{"compound": "body-centered cubic titanium", "method": "r2SCAN meta-GGA", "DOS near E_F (about ±0.2 eV) [states/eV per atom]": 2.219, "⟨v_F⟩ [10⁵ m/s]": 3.013, "polarization-averaged intraband plasma energy [eV]": 5.963, "⟨ρλ⟩ (orientational average) [10⁻¹⁶ Ω m²]": 4.801, "structural energy difference ΔE relative to the hcp phase [meV/atom]": 138.0, "experiment": "Ti (P63/mmc): plasma energy 2.52 eV (Drude fit by eye to infrared optical constants)"}
{"compound": "NaCdSi", "space_group": "P4/nmm", "method": "r2SCAN meta-GGA", "DOS near E_F (about ±0.2 eV) [states/eV per atom]": 0.393, "polarization-averaged intraband plasma energy [eV]": 4.573, "Drude plasma frequency for light polarized in the basal plane [eV]": 5.318, "c-axis unscreened plasma energy [eV]": 2.487, "⟨ρλ⟩ (orientational average) [10⁻¹⁶ Ω m²]": 17.84, "basal-plane resistivity scaling figure of merit (ρ_0λ) [10⁻¹⁶ Ω m²]": 13.62}
{"compound": "CaCuP", "space_group": "P6_3/mmc", "method": "PBE+D3(BJ)", "remark": "doubtful", "DOS near E_F (about ±0.2 eV) [states/eV per atom]": 0.101}
{"compound": "Li2PtIn", "space_group": "F-43m", "method": "r2SCAN meta-GGA", "DOS near E_F (about ±0.2 eV) [states/eV per atom]": 0.339, "⟨v_F⟩ [10⁵ m/s]": 9.217}
{"compound": "CaAl6", "space_group": "Pm-3m", "method": "MS2", "DOS near E_F (about ±0.2 eV) [states/eV per atom]": 0.165}
{"compound": "rock-salt ScAs", "space_group": "Fm-3m", "system": "-1.2% biaxial strain in the (001) plane", "method": "r2SCAN meta-GGA", "DOS near E_F (about ±0.2 eV) [states/eV per atom]": 0.109, "polarization-averaged intraband plasma energy [eV]": 2.673, "Drude plasma frequency for light polarized in the basal plane [eV]": 2.692, "c-axis unscreened plasma energy [eV]": 2.635, "⟨ρλ⟩ (orientational average) [10⁻¹⁶ Ω m²]": 51.01, "basal-plane resistivity scaling figure of merit (ρ_0λ) [10⁻¹⁶ Ω m²]": 50.49}
{"compound": "AgCu2Al", "space_group": "P-6m2", "method": "rev-vdW-DF2", "DOS near E_F (about ±0.2 eV) [states/eV per atom]": 0.355, "⟨v_F⟩ [10⁵ m/s]": 9.339}
{"compound": "bcc molybdenum", "system": "+1.6% (001) biaxial strain", "method": "r2SCAN meta-GGA", "DOS near E_F (about ±0.2 eV) [states/eV per atom]": 0.577, "⟨v_F⟩ [10⁵ m/s]": 8.095, "polarization-averaged intraband plasma energy [eV]": 8.413, "Drude plasma frequency for light polarized in the basal plane [eV]": 8.354, "c-axis unscreened plasma energy [eV]": 8.531, "⟨ρλ⟩ (orientational average) [10⁻¹⁶ Ω m²]": 6.451, "experiment": "Mo (Im-3m): product of resistivity and mean free path 7.7 10⁻¹⁶ Ω m² (film, 295 K, by Fuchs' model, Fuchs-Sondheimer fit of resistivity against thickness); unstrained Mo (Im-3m): plasma energy 5.78 eV (from infrared Drude fit, optical), plasma energy 7.5 eV"}
{"compound": "Cr3Si-type Nb3Sb", "method": "DFT (PBE)", "remark": "doubtful", "DOS near E_F (about ±0.2 eV) [states/eV per atom]": 0.487}
{"compound": "W2CSi", "space_group": "P-6m2", "method": "DFT (PBEsol)", "DOS near E_F (about ±0.2 eV) [states/eV per atom]": 0.324, "⟨v_F⟩ [10⁵ m/s]": 4.887, "Voigt–Reuss–Hill shear modulus [GPa]": 178.2, "Young's modulus (Voigt–Reuss–Hill average) [GPa]": 446.4, "C11 [GPa]": 463.2, "C12 [GPa]": 189.3}
{"compound": "ScNi2Sn", "space_group": "Fm-3m", "system": "using the ScPd2Sn cell parameters", "method": "r2SCAN meta-GGA", "DOS near E_F (about ±0.2 eV) [states/eV per atom]": 0.689, "⟨v_F⟩ [10⁵ m/s]": 3.792, "highest spin moment of any atom [Bohr magnetons]": 0.000}
{"compound": "L12 scandium trialuminide", "method": "PW91", "DOS near E_F (about ±0.2 eV) [states/eV per atom]": 0.329, "Voigt–Reuss–Hill shear modulus [GPa]": 65.94, "Young's modulus (Voigt–Reuss–Hill average) [GPa]": 157.2, "C11 [GPa]": 172.6, "C12 [GPa]": 41.42, "C44 [GPa]": 66.16, "experiment": "shear modulus 68 GPa (L1_2, 298 K), Young's modulus 166 GPa (295 K)"}
{"compound": "AuCu3-type YIn3", "system": "using the YSn3 cell parameters", "method": "DFT (PBE)", "remark": "doubtful", "DOS near E_F (about ±0.2 eV) [states/eV per atom]": 0.457}
{"compound": "RuIr", "space_group": "P4/mmm", "system": "using the NbIr cell parameters", "method": "DFT-LDA", "DOS near E_F (about ±0.2 eV) [states/eV per atom]": 1.102, "⟨v_F⟩ [10⁵ m/s]": 6.006}
{"compound": "gamma-MoC", "space_group": "P-6m2", "method": "DFT-LDA", "DOS near E_F (about ±0.2 eV) [states/eV per atom]": 0.209, "⟨v_F⟩ [10⁵ m/s]": 5.778}
{"compound": "Ti3AlC", "space_group": "Pm-3m", "system": "-0.75% biaxial strain in the (001) plane", "method": "DFT (PBE)", "DOS near E_F (about ±0.2 eV) [states/eV per atom]": 0.597}
{"compound": "Ti2HfC2N", "space_group": "I4mm", "system": "using the Ti2VC2N cell parameters", "method": "DFT (PBEsol)", "DOS near E_F (about ±0.2 eV) [states/eV per atom]": 0.242, "polarization-averaged intraband plasma energy [eV]": 5.422, "Drude plasma frequency for light polarized in the basal plane [eV]": 5.334, "c-axis unscreened plasma energy [eV]": 5.595, "⟨ρλ⟩ (orientational average) [10⁻¹⁶ Ω m²]": 11.38, "basal-plane resistivity scaling figure of merit (ρ_0λ) [10⁻¹⁶ Ω m²]": 11.69}
{"compound": "hcp lanthanum", "system": "-2.25% (10-10) biaxial strain", "method": "r2SCAN meta-GGA", "DOS near E_F (about ±0.2 eV) [states/eV per atom]": 1.692, "polarization-averaged intraband plasma energy [eV]": 4.950, "⟨ρλ⟩ (orientational average) [10⁻¹⁶ Ω m²]": 9.723, "ΔE vs. the undeformed cell [meV/atom]": 6.160, "mean in-plane stress (negative in compression) [GPa]": -1.227}
{"compound": "beta-tin silicon", "space_group": "I4_1/amd", "method": "DFT (PBEsol)", "DOS near E_F (about ±0.2 eV) [states/eV per atom]": 0.353, "⟨v_F⟩ [10⁵ m/s]": 12.71, "E − E(diamond structure) [meV/atom]": 187.8}
{"compound": "fluorite-type lanthanum dihydride", "method": "r2SCAN meta-GGA", "DOS near E_F (about ±0.2 eV) [states/eV per atom]": 0.305, "⟨v_F⟩ [10⁵ m/s]": 5.327, "polarization-averaged intraband plasma energy [eV]": 3.966, "⟨ρλ⟩ (orientational average) [10⁻¹⁶ Ω m²]": 17.41, "experiment": "LaH2 (Fm-3m): plasma energy 3.88 eV (film, ellipsometry)"}
{"compound": "hR3-calcium disilicide", "system": "pressurized to 2 GPa", "method": "r2SCAN meta-GGA", "DOS near E_F (about ±0.2 eV) [states/eV per atom]": 0.191, "⟨v_F⟩ [10⁵ m/s]": 4.003}
{"compound": "CsCl-type RuGa", "system": "pressurized to 3 GPa", "method": "DFT-LDA", "DOS near E_F (about ±0.2 eV) [states/eV per atom]": 0.853, "⟨v_F⟩ [10⁵ m/s]": 4.975, "polarization-averaged intraband plasma energy [eV]": 7.752, "⟨ρλ⟩ (orientational average) [10⁻¹⁶ Ω m²]": 5.582}
{"compound": "B2 ScCd", "space_group": "Pm-3m", "method": "r2SCAN meta-GGA", "DOS near E_F (about ±0.2 eV) [states/eV per atom]": 0.841, "⟨v_F⟩ [10⁵ m/s]": 4.108, "Voigt–Reuss–Hill shear modulus [GPa]": 37.28, "Young's modulus (Voigt–Reuss–Hill average) [GPa]": 95.67, "C11 [GPa]": 95.66, "C12 [GPa]": 62.37}
{"compound": "γ-CuTi-type TiAg", "method": "DFT (PBEsol)", "DOS near E_F (about ±0.2 eV) [states/eV per atom]": 0.464, "⟨v_F⟩ [10⁵ m/s]": 3.941, "Voigt–Reuss–Hill shear modulus [GPa]": 44.87, "Young's modulus (Voigt–Reuss–Hill average) [GPa]": 120.0, "C11 [GPa]": 192.8, "C12 [GPa]": 69.95}
{"compound": "kotulskite (PdTe)", "space_group": "P63/mmc", "system": "+1.5% biaxial strain in the (0001) plane, other dimensions held", "method": "DFT-LDA", "DOS near E_F (about ±0.2 eV) [states/eV per atom]": 0.508, "⟨v_F⟩ [10⁵ m/s]": 5.868, "ΔE vs. the undeformed cell [meV/atom]": 7.394, "mean in-plane stress (negative in compression) [GPa]": 3.955}
{"compound": "Ta2AgAl5", "space_group": "P4/mmm", "system": "on the lattice of Ta2CuAl5", "method": "r²SCAN+D3(BJ)", "DOS near E_F (about ±0.2 eV) [states/eV per atom]": 0.479}
{"compound": "delta-AuSn", "system": "-1.6% (11-20) biaxial strain", "method": "DFT (PBE)", "DOS near E_F (about ±0.2 eV) [states/eV per atom]": 0.328, "⟨v_F⟩ [10⁵ m/s]": 11.35, "ΔE vs. the undeformed cell [meV/atom]": 3.940, "mean in-plane stress (negative in compression) [GPa]": -1.751}
{"compound": "TlCu2Se2", "space_group": "I4/mmm", "method": "DFT-LDA", "DOS near E_F (about ±0.2 eV) [states/eV per atom]": 0.434}
{"compound": "CaF2-type PtGa2", "system": "+2% biaxial strain in (110), no Poisson relaxation", "method": "DFT-LDA", "DOS near E_F (about ±0.2 eV) [states/eV per atom]": 0.410, "⟨v_F⟩ [10⁵ m/s]": 9.853, "mean in-plane stress (negative in compression) [GPa]": 5.407}
{"compound": "rocksalt hafnium nitride", "system": "pressurized to 3 GPa", "method": "PBE+SOC", "DOS near E_F (about ±0.2 eV) [states/eV per atom]": 0.298, "⟨v_F⟩ [10⁵ m/s]": 10.84}
{"compound": "LiRhIn2", "space_group": "Fm-3m", "method": "DFT-LDA", "DOS near E_F (about ±0.2 eV) [states/eV per atom]": 0.348, "⟨v_F⟩ [10⁵ m/s]": 9.389, "Voigt–Reuss–Hill shear modulus [GPa]": 44.90, "Young's modulus (Voigt–Reuss–Hill average) [GPa]": 119.5, "C11 [GPa]": 144.2, "C12 [GPa]": 104.9}
{"compound": "B2 PdCu", "space_group": "Pm-3m", "system": "-2% uniaxial strain along [110]", "method": "DFT-LDA", "remark": "doubtful", "DOS near E_F (about ±0.2 eV) [states/eV per atom]": 0.710}